Formula  Space group  System  Theory  Remark  Result  lab value
Li4ZnCuAl2  #65  -  DFT-PBEsol  without LO-TO splitting  highest optical phonon frequency at Γ 444 cm^-1  -
NbPdGe  #186  -  optB86b-vdW  -  volume per atom 16 Å^3/atom  -
In2GaAl2Sb5  Imm2  -  DFT-PBEsol  -  Voigt–Reuss–Hill shear modulus 25.56 GPa; E_VRH 65.25 GPa; νH 0.276; hardness (Vickers, empirical estimate) 3.860 GPa; isotropic aggregate VP 4.013 km/s  -
FeRhCoSi  #216  +2% uniaxial deformation along [001]  DFT-PBEsol  -  total magnetic moment per atom 1.2 μB/atom  -
L12 Fe3Ga  Pm-3m  +1.5% shear strain between [001] and [110]  DFT (LDA)  -  D(E) averaged from about 0.2 eV below to about 0.2 eV above EF 0.473 states/eV per atom; average vF 2.917 10⁵ m/s; spin polarization around the Fermi energy -28.26 %; highest spin moment of any atom 2.356 Bohr magnetons; total energy per atom referenced to zero strain 1.142 meV per atom; τ 2.136 GPa  unstrained Fe3Ga (Fm-3m): ordered moment 2.5 μB (for Fe)
Ga2In2AlN5  #166  -  DD-PBE0  -  calculated bandgap 2.1 eV  -
LaScCN2O2  #156  -  DFT (r2SCAN)  without LO-TO splitting  highest optical phonon frequency at Γ 2142 cm^-1  -
KRbMg3GeP4  P2  -2.4% uniaxial strain along [001]  RS-DDH  -  calculated bandgap 1.8 eV  -
ScHfMo4  F-43m  -  hybrid DFT (HSE06)  -  formation energy 0.0 eV/atom  -
Ag2Al2STeSe2  #5  -0.5% biaxial strain parallel to (001)  B1WC  -  calculated minimum direct band gap 2.239 eV  -
ZnSiO3  R3c  -  DFT (r2SCAN)  -  static εr 24  -
SiC  #136  -  hybrid DFT (HSE06)  -  calculated minimum direct band gap 3.835 eV  SiC (3C, F-43m): smallest direct gap 6.0 eV (298 K)